Calculated properties

## B4NP2As (space group Amm2), at 8 GPa
DFT-r2SCAN results
theoretical VBM–CBM gap: 0.0 eV

## NaYAsBr (space group R3m, rhombohedral), 6 GPa
PBEsol0 results
theoretical VBM–CBM gap: 2.9 eV

## AlSb (space group F-43m), -4.5% biaxial strain in the (001) plane
GW (G0W0@PBE) results
theoretical VBM–CBM gap: 1.2 eV
expt.: unstrained AlSb (sphalerite, F-43m): band gap 1.58 eV (300 K, indirect)

## Ti2Rh (space group I4/mcm), on the lattice of Zr2Rh
revTPSS results
theoretical VBM–CBM gap: 0.0 eV
expt.: unstrained Ti2Rh (phase not stated): band gap 0 eV (a metal, no gap)

## hafnium zirconium ruthenium nitride (HfZr2RuN2) (space group Amm2, orthorhombic)
optB88-vdW results
theoretical VBM–CBM gap: 0.0 eV

## yttrium aluminum gallium oxide (Y3Al2GaO9) (space group P-3m1, trigonal)
HSE06@PBE results
theoretical VBM–CBM gap: 4.6 eV

## RhCuAl4 (space group I422)
DFT (LDA) results
theoretical VBM–CBM gap: 0.0 eV

## BiAlN2 (space group P4/mmm)
rSCAN results
theoretical VBM–CBM gap: 0.0 eV

## In2AlPSb2 (space group Imm2, orthorhombic)
DFT (LDA) results
theoretical VBM–CBM gap: 0.0 eV

## yttrium aluminum gallium nitride (YAlGa2N4) (space group I-4, tetragonal), +1.6% axial strain along [001] at fixed cross-section
HSE06@PBE results
theoretical VBM–CBM gap: 3.1 eV

## Cs2SeBr6 (cesium hexabromoselenate) (space group Fm-3m, cubic), +2.4% axial strain along [111] at fixed cross-section
DFT-PBEsol results
theoretical VBM–CBM gap: 1.8 eV

## K2ZrO3 (potassium zirconate) (space group Pnma, orthorhombic)
DFT-r2SCAN results
theoretical VBM–CBM gap: 4.4 eV

## SnSSe (space group P3m1), +2.4% biaxial strain in the (0001) plane, other dimensions held
rev-vdW-DF2 results
theoretical VBM–CBM gap: 0.4 eV
expt.: SnSSe (alloy, P-3m1): band gap 1.59 eV (nanostructure, diffuse reflectance)

## gallium scandium oxide (GaScO3) (space group R-3, rhombohedral)
HSEsol results
theoretical VBM–CBM gap: 6.2 eV

## Pb2LaTaO6 (space group C2/m)
TPSS results
theoretical VBM–CBM gap: 1.9 eV

## CaSnO3 (calcium tin oxide) (space group Pm-3m, cubic), in the SrSnO3 lattice
PBEsol0 results
theoretical VBM–CBM gap: 3.3 eV
expt.: unstrained CaSnO3 (perovskite, Pnma): optical gap 4.44 eV

## Y3GeN3O2 (space group Fmm2, orthorhombic)
revTPSS results
theoretical VBM–CBM gap: 2.3 eV

## In2Ca2AsSb (space group P4mm, tetragonal), in the Hg2Ca2AsSb lattice
DFT-PBEsol results
theoretical VBM–CBM gap: 0.0 eV

## Mn-Co-Ni compound MnCoNi6 (space group P4/mmm, tetragonal), biaxial ε∥ = +1.6%, (001) plane
AM05 results
theoretical VBM–CBM gap: 0.0 eV

## wurtzite boron phosphide (space group P63mc, hexagonal)
GLLB-SC results
theoretical VBM–CBM gap: 1.7 eV
expt.: BP (zinc blende, F-43m): band gap 2.0 eV

## LaCrO3 (space group R-3c)
DFT-PBE results
theoretical VBM–CBM gap: 1.5 eV
expt.: LaCrO3 (Pnma): band gap 3.21 eV (powder)

## yttrium scandium gallium nitride (Y3Sc4GaN8) (space group Pmmm, orthorhombic), uniaxially strained by +1% along [100]
HSE06+D3(BJ)-ATM results
theoretical VBM–CBM gap: 1.1 eV

## WMoS2Se2 (space group P-3m1, trigonal), uniaxially strained by +1% along [1-100]
HSE06@PBE results
theoretical VBM–CBM gap: 0.9 eV
expt.: WMoS2Se2 (alloy, P63/mmc): optical gap 1.74 eV (nanostructure, UV-Vis absorbance)

## Ti6BSi2 (space group P-62m, hexagonal)
WC results
theoretical VBM–CBM gap: 0.0 eV